{"formula": "berthierite (FeSb2S4)", "sg": "Pnma", "xc": "rev-vdW-DF2", "site-resolved spin magnetic moment of Fe [μB]": 0.00}
{"formula": "Bi₂Fe₄O₉", "sg": "#55", "experiment": "ordered moment = 3.73 μB (single crystal, for Fe, 15 K, single-crystal neutron diffraction)", "xc": "optB86b-vdW", "site-resolved spin magnetic moment of Fe [μB]": 3.46, "site-resolved spin magnetic moment of O [μB]": 0.34}
{"formula": "FeGe(OH)₆", "sg": "#1", "xc": "rev-vdW-DF2", "site-resolved spin magnetic moment of Fe [μB]": 3.40}
{"formula": "kagome FeGe", "experiment": "ordered moment = 1.6 μB (single crystal, for Fe, 4.2 K, single-crystal neutron diffraction)", "xc": "rev-vdW-DF2", "site-resolved spin magnetic moment of Fe [μB]": 1.46}